DFT results

Formula; Symmetry; System; Functional; Remark; Result; experimental value
Ta12RhAuSb2; Pmm2; +1.6% biaxial strain in the (001) plane; SevenNet-l3i5 (machine-learned potential); -; "strain energy 9.148 meV/atom; direction-averaged in-plane stress σip (positive for tension) 4.969 GPa"; -
CoPt2Ni8; C2/m; -; PET-OMat-S (machine-learned potential); -; atomic volume 11.8 Å³/atom; -
MnPt₇Si₂; I4/mmm; ε_[001] = -2%, uniaxial; PBEsol+DMFT; -; "largest persistent d-electron local moment in the paramagnet 4.039 μB; largest instantaneous d-shell magnetic moment 4.133 μB"; -
SrAuSn₂; Cmcm; -; r2SCAN meta-GGA; -; distance from gold to the furthest atom in its first coordination sphere 2.839 angstrom; -
LuMn₂Si₂; I4/mmm; -; r2SCAN meta-GGA; -; ΔEf -0.61 eV per atom; -
CsPrCdSe3; Cmcm; -3% biaxial strain in the (001) plane, other dimensions held; MACE-MPA-0 (machine-learned potential); -; "strain energy 9.989 meV/atom; direction-averaged in-plane stress σip (positive for tension) -1.636 GPa"; -
1T-silicon ditelluride; -; ε_[112̄0] = -1.5%, uniaxial; r²SCAN+D3(BJ); -; average lateral strain 0.542 %; -
FePdSe₄; R3̄; -; DFT (PBEsol); -; atomic volume 17.3 Å³/atom; -
ordered Mg₂TeI₁.₅Br₀.₅; Cm; -; r²SCAN+D3(BJ)-ATM; -; ΔEf -1.33 eV per atom; -
Ca3MgS4; Cmmm; -; DFT-LDA; -; theoretical E_gap 2.31 eV; -
CuInTe₂ (copper indium ditelluride); Pmn2₁; under biaxial strain of +3% in the (001) plane; PET-OMAD-S (machine-learned potential); -; atomic volume 30.3 Å³/atom; unstrained CuInTe2 (I-42d): volume 29.33 Å³/atom (diffraction)
Sn7C6Si; R3m; -; PET-MAD-S 1.6 (machine-learned potential); -; atomic volume 18.7 Å³/atom; -
LiNbFeSn; F4̄3m; -; r²SCANh; -; theoretical smallest direct gap 1.933 eV; -
Mn₆RuPd; Pm3̄; -; DFT (PBEsol); not the ground state; "near-Fermi-level density of states (DOS, window half-width ≈ 0.2 eV) 1.425 states/eV per atom; spin polarization around the Fermi energy 5.98 %; maximum spin magnetic moment on a single atom 0.944 μB"; -
YSc2InN; P4/mmm; -1.5% biaxial strain in the (100) plane; DFT (PBEsol); -; atomic volume 18.3 Å³/atom; -
Ir₂HgGa; Fm3̄m; -; r2SCAN meta-GGA; -; ΔEf 0.20 eV per atom; -